Simulation summary

- hexagonal PtPb: BLYP ΔE_f -0.32 eV atom⁻¹; vs experiment: formation enthalpy -69.39 kJ/mol (high-temperature direct synthesis calorimetry)
- Hf2SnC MAX phase (space group P63/mmc): BLYP ΔE_f -0.62 eV atom⁻¹
- VMoO5 (space group P4/n), on the r2SCAN+U+rVV10 structure: B3LYP calculated E_g 3.30 eV; vs experiment: optical gap 0.9 eV (direct allowed extrapolation, lower of two edges, photoacoustic spectroscopy)
- Ni31Si12 (space group #150): DFT-PBEsol shear modulus (isotropic average) 74.9 GPa, polycrystalline elastic modulus E 202 GPa, effective isotropic Poisson ratio 0.351, elastic modulus C11 342 GPa, elastic modulus C12 184 GPa, elastic modulus C13 162 GPa; vs experiment: Ni31Si12 (P321): Young's modulus 177 GPa (average in polycrystalline thin film)
- Ba9SrTi10O30 (space group #75): r2SCANh (remark: of the electrons alone, at long wavelengths) RI 2.26, optical anisotropy Δn 0.120
- Y5Si3 (space group #193): DFT-HSE06 cell volume per atom 24.6 Å^3/atom
- LaRu4P12 (space group #204): vdW-DF-cx cell volume per atom 15.4 Å^3/atom
- ThMn12-type TiBe12: SCAN bulk elastic modulus 127 GPa; vs experiment: bulk modulus 117 GPa
- CaZn2 (space group #74): RPBE length of lattice vector a 4.653 Å, cell length b 7.485 Å, c lattice constant 7.723 Å; vs experiment: a = 4.591, b = 7.337, c = 7.667 Å (on the paper's own axes)
- OsAl2 (space group I4/mmm): AM05 cell volume per atom 13.7 Å^3/atom
- Cr3B4 (space group Immm): SCAN Cr spin moment 1.54 μ_B
- filled skutterudite PrFe4P12: PBE0 bulk elastic modulus 168 GPa